First-principles data

1. AuLaO2 (space group R-3m): DFT-HSE06 atomic volume 19.3 Å³/atom
2. rhombohedral Ge3H12GaN (space group #160): r2SCAN+D3(BJ) atomic volume 12.4 Å³/atom
3. monoclinic BaSr4N2S2 (space group #12): DFT-r2SCAN atomic volume 26.1 Å³/atom
4. SiO2 (space group I-4): DFT-HSE06 atomic volume 16.3 Å³/atom; vs experimental value: SiO2 (P3121): volume 12.58 Å³/atom (diffraction)
5. orthorhombic Cd4SSeTe2 (space group #38): DFT-HSE06 atomic volume 31.1 Å³/atom
6. monoclinic GaAl3Sb4 (space group #8): PET-OMAD-S (machine-learned potential) atomic volume 29.0 Å³/atom
7. tetragonal RhCu2Al (space group #139): DFT-HSE06 atomic volume 12.8 Å³/atom
8. orthorhombic Mg2RuGa (space group #44): DFT-PBEsol atomic volume 15.8 Å³/atom
9. stannite Cu2HgSiTe4 (space group #121): DFT-PBEsol atomic volume 27.3 Å³/atom
10. monoclinic VNiSi (space group #12): DFT-r2SCAN atomic volume 12.1 Å³/atom
11. hexagonal Al4SiC4 (space group #186): DFT-HSE06 atomic volume 11.2 Å³/atom; vs experimental value: volume 11.20 Å³/atom (298 K, diffraction)
12. Cu2Sn (space group P4/nmm): r2SCAN+SOC atomic volume 15.7 Å³/atom